Simulation summary

H$_{8}$Si$_{7}$O$_{3}$F$_{6}$ (P1), start: r²SCAN by GW (G0W0@r²SCAN) -> calculated band gap 5.38 eV
SrPbI (P4/nmm) by r²SCAN+rVV10 -> calculated band gap 0.00 eV
NaSbS$_{2}$ (Pc) by HSE06 -> calculated band gap 1.56 eV [experimental value: NaSbS2 (C2/c): optical gap 1.73 eV (at room temperature, by diffuse reflectance, on a powder)]
TiP$_{2}$Se$_{2}$S$_{4}$ (Fdd2) by HSE06 -> calculated band gap 2.15 eV
Nd6Ti8O25 (P-1) by HSE06 (remark: 4f levels left out) -> calculated band gap 3.90 eV
calcite-type InBO$_{3}$ by evGW0 -> calculated band gap 5.82 eV [experimental value: band gap 5.3 eV (calcite type, powder)]
AgAlSnS$_{4}$ (I-4) by HSE06 -> calculated band gap 2.69 eV
AgBiF$_{4}$ (P4/mmm) by HSE06 -> calculated band gap 3.81 eV
NaWB3O8 (P1) by HSE06 -> calculated band gap 4.55 eV
Y2CuAg2 (I4/mmm) by r2SCAN -> calculated band gap 0.00 eV
Cs$_{2}$SrBeI$_{6}$ (Cmc2$_{1}$) by HSE06 -> calculated band gap 4.84 eV
LuOI (Pmmn) by HSE06 -> calculated band gap 4.31 eV
RbScBrCl$_{2}$ (Cmcm) by r²SCAN+rVV10 -> calculated band gap 0.00 eV
CaAl$_{2}$O$_{4}$ (Fd-3m) by HSE06 -> calculated band gap 5.97 eV
CaHgO2 (R-3m) by an optimally tuned hybrid with spin-orbit coupling -> calculated band gap 4.54 eV
Cd$_{2}$Ta(BO$_{3}$)$_{3}$ (C2/c) by HSE06 -> calculated band gap 4.74 eV